rhombohedral Ti4CaN5 (space group R-3m); r2SCAN meta-GGA; width of the hyperbolic range of photon energy 0.02 eV; chroma C* 21; lightness L* 52; redness a* 21; yellowness b* -2; least plasma energy over polarisations 2.55 eV
hexagonal Al5Nb (space group P6_322); r2SCAN meta-GGA; formation energy -0.23 eV/atom
tetragonal AlTi2C (space group P4/nmm); r2SCAN meta-GGA; resistivity at 300 K of a square wire 8 nm wide in r2SCAN, with any correction for spin-orbit coupling 35.5 μΩ cm; Drude lifetime of the electrons at 300 K in r2SCAN, with any correction for spin-orbit coupling 15.4 fs; phonon-limited resistivity at 77 K by Ziman's formula 2.87 μΩ cm; plasma energy in r2SCAN, with any correction for spin-orbit coupling 3.28 eV; rise of the phonon-limited resistivity with temperature at 300 K in r2SCAN, with any correction for spin-orbit coupling 0.429 % per K; ratio of the highest to the lowest resistivity by direction in r2SCAN, with any correction for spin-orbit coupling 5.33
AgZn3 (space group Pmmn); r2SCAN meta-GGA; root-mean-square Fermi velocity 13.28 10⁵ m/s; plasma frequency along a 8.30 eV; plasma frequency along b 8.74 eV; plasma frequency along c 7.53 eV
hexagonal Ta3Lu2N4 (space group P6_3/mmc); r2SCAN meta-GGA; volume 12.4 Å³/atom
tetragonal NiFeTi2As2 (space group I-42d); r2SCAN meta-GGA; net magnetic moment 0.00 μB/atom
hexagonal Pd3V(0001) slab (space group P6_3/mmc); r2SCAN meta-GGA; surface energy 1.64 J/m2
ZnBeSiO4 (space group R3); r2SCAN meta-GGA; volume 10.4 Å³/atom
orthorhombic SnMg2N (space group Pbcm); r²SCAN, from the Fermi surface; mean plasma frequency 5.28 eV
cubic Si3C4P (space group P-43m); DFT (PBEsol); net magnetic moment 0.00 μB/atom
tetragonal SnZnHgTe4 (space group I-4); HSE06 hybrid DFT; computed band gap 1.19 eV
tetragonal BiCa5LiS2F10 (space group I4mm); HSE06 hybrid DFT; computed band gap 1.18 eV
hexagonal MoWSe4 (space group P-6m2); HSE06 hybrid DFT; computed band gap 1.37 eV; vs measured: Mo0.5W0.5Se2 (monolayer, P63/mmc): optical gap = 1.57 eV (monolayer, 300 K, photoluminescence)
orthorhombic Si2ON2 (disilicon dinitride oxide) (space group Cmc2_1); r²SCAN for the defects, against the other code's G0W0 band edges; p-type doping limit above G0W0's valence-band top 2.27 eV; n-type doping limit below G0W0's conduction-band bottom 1.45 eV
tetragonal AlBeMgAgTe4 (space group I-4); DD-RSH-CAM with spin-orbit coupling; computed band gap 2.88 eV
NaSr6Mg23 (space group Fm-3m), (211) surface; r2SCAN meta-GGA; surface energy 0.67 J/m2